Calculated properties

When cubic BaSnO3 is calculated with DFT (r2SCAN), the unit cell dimension a is 4.135 Å, the theoretical density is 7.138 g cm⁻³ and the mean nearest-neighbour distance is 2.239 Å. In experiments on it, a = 4.112 Å (cubic perovskite) and the density is 7.23 g/cm³ (calculated from lattice parameter).
We ran DFT (PBE) on InGa2As3 [Imm2] (+4.5% uniaxial strain along [001]) and found that its unit cell dimension a is 4.106 Å, its lattice parameter b is 12.33 Å, its c-axis length is 6.169 Å, its theoretical density is 5.095 g cm⁻³, its mean nearest-neighbour distance is 2.532 Å and its shortest In–neighbor distance in the first coordination shell is 2.665 Å.
When Lu4CoSn8 [Pmm2] (+1% biaxial strain in the (001) plane) is calculated with DFT (r2SCAN), the unit cell dimension a is 4.383 Å, the lattice parameter b is 4.397 Å, the c-axis length is 16.28 Å, the theoretical density is 9.040 g cm⁻³, the mean nearest-neighbour distance is 2.895 Å and the shortest Sn–neighbor distance in the first coordination shell is 2.415 Å.
When VNbS4 [Cmmm] is calculated with DFT (PBEsol), the unit cell dimension a is 8.216 Å, the lattice parameter b is 8.277 Å, the c-axis length is 3.216 Å, the theoretical density is 4.132 g cm⁻³, the mean nearest-neighbour distance is 2.330 Å and the minimum nearest-neighbour distance for V is 2.289 Å.
We ran DFT (PBEsol) on Ca2TiGeN4 [I-4] and found that its unit cell dimension a is 5.373 Å, its c-axis length is 7.593 Å, its theoretical density is 3.890 g cm⁻³, its mean nearest-neighbour distance is 2.011 Å, its shortest Ti–neighbor distance in the first coordination shell is 1.916 Å and its distance from titanium to the furthest atom in its first coordination sphere is 1.916 Å.
When LiLaPbP2 [Pmmm] (-0.75% uniaxial strain along [100]) is calculated with DFT (PBE), the unit cell dimension a is 4.050 Å, the lattice parameter b is 4.188 Å, the c-axis length is 6.506 Å, the theoretical density is 6.246 g cm⁻³, the mean nearest-neighbour distance is 2.701 Å and the shortest La–neighbor distance in the first coordination shell is 3.127 Å.
We ran DFT (PBE) on NbWSi4 [C2/m] and found that its unit cell dimension a is 8.670 Å, its lattice parameter b is 3.255 Å, its c-axis length is 6.517 Å, its theoretical density is 7.577 g cm⁻³, its mean nearest-neighbour distance is 2.651 Å and its cell angle beta (conventional cell) is 112.0 deg.
We ran r2SCAN+rVV10 on ordered Sn0.625Ge0.375O [Imm2] (+2.25% biaxial strain in the (001) plane) and found that its unit cell dimension a is 5.339 Å, its lattice parameter b is 5.357 Å, its c-axis length is 18.31 Å, its theoretical density is 5.957 g cm⁻³, its mean nearest-neighbour distance is 2.130 Å and its shortest Ge–neighbor distance in the first coordination shell is 2.082 Å.
When Hg3S2Se [C2] (+1% biaxial strain in the (001) plane) is calculated with PBE+D3(BJ), the unit cell dimension a is 7.353 Å, the lattice parameter b is 4.272 Å, the c-axis length is 19.05 Å, the theoretical density is 8.267 g cm⁻³, the mean nearest-neighbour distance is 2.425 Å and the shortest S–neighbor distance in the first coordination shell is 2.392 Å.
When Mo2SbS2 [P21/m] is calculated with DFT (PBE), the unit cell dimension a is 6.601 Å, the lattice parameter b is 3.199 Å, the c-axis length is 9.524 Å, the theoretical density is 6.494 g cm⁻³, the mean nearest-neighbour distance is 2.466 Å and the cell angle beta (conventional cell) is 106.1 deg. As measured, it has a = 6.509, b = 3.182, c = 9.355 Å (powder X-ray diffraction, on the paper's own axes).
We ran DFT (PBEsol) on LaNi2Zn [P6_3/mmc] (-2.4% biaxial strain in the (0001) plane) and found that its unit cell dimension a is 5.069 Å, its c-axis length is 16.54 Å, its theoretical density is 8.709 g cm⁻³, its mean nearest-neighbour distance is 2.594 Å, its shortest La–neighbor distance in the first coordination shell is 2.853 Å and its distance from lanthanum to the furthest atom in its first coordination sphere is 3.344 Å.
We ran DFT (PBE) on PbZrO3 [Amm2] (-1% biaxial strain in the (001) plane) and found that its unit cell dimension a is 4.124 Å, its lattice parameter b is 5.867 Å, its c-axis length is 6.137 Å, its theoretical density is 7.748 g cm⁻³, its mean nearest-neighbour distance is 2.107 Å and its shortest Pb–neighbor distance in the first coordination shell is 2.386 Å. Experimentally, PbZrO3 (Amm2) has a = 4.134, b = 5.89, c = 5.897 Å (diffraction, on the paper's own axes). Experimentally, unstrained PbZrO3 (Pbam) has a density of 8.3 g/cm³.
We ran DFT (PBEsol) on ZrSiC2 [P3m1] (-2% biaxial strain in the (0001) plane) and found that its unit cell dimension a is 3.247 Å, its c-axis length is 11.18 Å, its theoretical density is 4.662 g cm⁻³, its mean nearest-neighbour distance is 1.972 Å, its shortest Zr–neighbor distance in the first coordination shell is 2.084 Å and its distance from zirconium to the furthest atom in its first coordination sphere is 2.256 Å.
When WGeO4 [Pnna] (+0.5% biaxial strain in the (010) plane) is calculated with DFT (r2SCAN), the unit cell dimension a is 5.574 Å, the lattice parameter b is 11.39 Å, the c-axis length is 5.012 Å, the theoretical density is 6.689 g cm⁻³, the mean nearest-neighbour distance is 1.864 Å and the shortest W–neighbor distance in the first coordination shell is 1.805 Å.
When ordered Mg0.5Zn0.5O [P3m1] (-0.75% biaxial strain in the (11-20) plane) is calculated with DFT (PBE), the unit cell dimension a is 3.288 Å, the c-axis length is 5.169 Å, the theoretical density is 4.145 g cm⁻³, the mean nearest-neighbour distance is 1.991 Å, the shortest O–neighbor distance in the first coordination shell is 1.980 Å and the distance from oxygen to the furthest atom in its first coordination sphere is 2.006 Å.
We ran DFT (r2SCAN) on PbZnTe2 [R-3m] (at 2 GPa) and found that its unit cell dimension a is 4.239 Å, its c-axis length is 21.39 Å, its theoretical density is 7.896 g cm⁻³, its mean nearest-neighbour distance is 2.957 Å, its shortest Zn–neighbor distance in the first coordination shell is 2.879 Å and its distance from zinc to the furthest atom in its first coordination sphere is 2.879 Å.